First-principles data

## BaSn2O3 (Pca21), N substituting for O (site 2 of 3), 1 in 12
PBEsol results
energy of substitution: 4.1 eV

## Sr2AgO2Br (R-3m), (11-20) surface, 8.0 Å film
HSE06 results
surface formation energy: 0.6 J m-2

## Ba2NiCu (R3m), (11-20) surface, 8.6 Å film
SOGGA results
remark: doubtful: it includes the strain energy of another functional's geometry
surface formation energy: 0.6 J m-2

## InPt2Ti2, (100) film, around 7 Å in thickness, indices relative to the ordered structure's axes, outermost Pt exchanged for Au
PBEsol results
calculated energy gap: 0.0 eV

## triclinic NbSi7N8O4 (P1, #1), pair arrangement: intermediate
LDA results
net magnetic moment of the simulation cell (spin only): 2 μ_B
highest spin moment of any atom: 0.752 μ_B

## Pb4SnSe2Te3 (I4mm)
r2SCAN results
directional harmonic mean hole mass ⟨1/m_h*⟩⁻¹: 0.161 m₀

## triclinic Ga2In5AsSb6 (P1, #1), neutral Sb vacancy defect (VSb) (site 1 of 6), supercell size: 28 atoms
r2SCAN results
mean outward NN displacement Δr around the defect: -0.665 Å
maximum change in position of a host atom: 2.893 Å

## Sc2Ni5Cu5 (Pmmm), neutral Sc interstitial, 24-atom cell
optPBE-vdW results
density of states N(E) averaged over approximately E_F ± 0.4 eV: 0.674 states/eV per atom

## beta-manganese pyrovanadate
HSE12 results
highest spin moment of any atom: 4.537 μ_B
lab value: Mn2V2O7 (alpha, triclinic, P-1): ordered moment 5.19 μB (single crystal, for Mn, 4 K, single-crystal neutron diffraction refinement)

## AlSeO4F (P-1), neutral Al-on-Se antisite, 28-atom cell
PBEsol results
net magnetic moment of the simulation cell (spin only): 3 μ_B
highest spin moment of any atom: 0.741 μ_B

## Pb8Te, (001) film, thickness ≈ 10 Å, Sn substituted for the outermost Pb
WC results
density of states N(E) averaged over approximately E_F ± 0.2 eV: 0.509 states/eV per atom

## hexagonal HgCd2S3 (P63mc, #186), neutral Cd vacancy defect (VCd) (site 2 of 2), supercell size: 36 atoms
HSE06 results
calculated energy separation between the highest filled and lowest empty states: 0.000 eV

## tetragonal PtCo2Nb (P4/mmm, #123), neutral Co vacancy defect (VCo), supercell size: 32 atoms
PBEsol results
density of states N(E) averaged over approximately E_F ± 0.4 eV: 0.685 states/eV per atom
DOS spin polarization near E_F: -20.18 %
net magnetic moment of the simulation cell (spin only): 4.49 μ_B
highest spin moment of any atom: 0.492 μ_B

## W5V2, (001) film, thickness ≈ 14 Å, indexed as {310} in the underlying cubic cell, Cr substituted for the outermost W
PBEsol results
work function Φ: 4.0 eV

## Ni2PdZr2, (100) film, with a thickness of about 10 Å, orientation given in the ordered crystal's own axes
PBEsol results
density of states N(E) averaged over approximately E_F ± 0.2 eV: 0.756 states/eV per atom

## GaRhSe3, Sn atom occupying a Ga lattice site (SnGa) in a sheet, 1/4 substitution
HSE12s results
work function Φ: 5.3 eV

## tetragonal ordered CuIn1.5Ga0.5 (P-4m2, #115), neutral antisite In on the Ga sublattice (InGa), 24-atom supercell, elemental reference states
r2SCAN results
formation energy: -0.1 eV

## Ta2RuPdSn2 (I-42d)
PBEsol results
elastic stiffness c44: 75.17 GPa
maximum zone-centre phonon frequency ω_max of the modelled cell: 239.8 cm^-1
VRH Poisson's ratio: 0.324
polycrystalline longitudinal elastic wave velocity v_l: 4.796 km s⁻¹
polycrystalline transverse sound velocity: 2.446 km s⁻¹
Debye temperature from elastic constants: 303.6 K

## tetragonal Al3Ru2 (I4/mmm, #139), Na atom occupying a Ru lattice site (NaRu), 1/10 substitution
mBEEF results
density of states N(E) averaged over approximately E_F ± 0.4 eV: 0.297 states/eV per atom

## tetragonal AlCuNi2 (I4/mmm, #139), (100) face, d_slab = 5.6 Å
r2SCAN results
average nearest-neighbor distance ⟨d_NN⟩: 2.421 Å
vertical distance between the film's topmost and bottommost nuclei: 3.750 Å
min. internuclear distance: 2.377 Å

## BaPtAuBi2 (P21/m), (100) surface, 10.0 Å film
LDA results
remark: doubtful: it includes the strain energy of another functional's geometry
surface formation energy: 0.8 J m-2

## monoclinic Al3P2As (Pm, #6)
DD-RSH-CAM results
calculated widest DOS gap near the Fermi level E_F: 2.172 eV
calculated energy separation between the highest filled and lowest empty states: 2.172 eV

## tetragonal Cu2USi2 (I4/mmm, #139)
PBEsol results
magnetic moment: 0.5 μ_B/atom
lab value: net moment 0.35 μB/atom (at 2 K, by magnetisation measurements, on a single crystal)

## RbKZn2P2 (P-3m1), (11-20) surface, 4.0 Å film
HSE12 results
calculated energy gap: 2.2 eV